Computed values

Cs2NiPdF6 in P4/mmm, element: Pd / PBEsol+U+V (U and V by linear response) / maximum atomic moment m_max within PBEsol+U+V: 1.73 μB
La5AgTi2O7S5 in Pnma / r2SCAN / cell volume per atom: 18 A^3/atom [experiment: volume 17.91 Å³/atom (diffraction)]
AgCu2F6Tl in P4/nbm / r2SCAN / maximum local magnetic moment: 0.73 μB / saturation magnetisation μ_0M_s: 0.00 T / energy gain of the FM state over the most stable alternative spin configuration: -55 meV per magnetic atom
trigonal Na4O12Ti5 / r2SCAN / E_form: -3.0 eV per atom
Ag2CsPS4 in I222 / HSE06 / calculated minimum direct band gap: 2.56 eV
CaHg3 in P63/mmc / r2SCAN / volumetric mass density: 10.88 g/cc / energy relative to competing phases: -36 meV per atom / Fermi-level density of states: 0.38 per eV per atom
Ce2PdIn8 in P4/mmm / PBE / magnetic moment: 0.0 μ_B/atom
Br6PdSn in R3 / HSE06 / calculated band gap: 0.8 eV
CEuMo2Si2 in P4/mmm / r2SCAN / magnetic moment: 1.1 μ_B/atom
indium(III) nitride in P63/mmc / r2SCAN / cell volume per atom: 13 A^3/atom [experiment: InN (P63mc): volume 15.39 Å³/atom (diffraction)]
K3Mg4Se4Br3 in Pmc21 / r2SCANh / magnetic moment: 0.0 μ_B/atom
Y3Co2B2N3 in I4/mmm / r2SCAN / maximum local magnetic moment: 0.11 μB / saturation magnetisation μ_0M_s: 0.01 T / magnitude of the spin polarization at the Fermi level: 21 % / energy gain of the FM state over the most stable alternative spin configuration: 1 meV per magnetic atom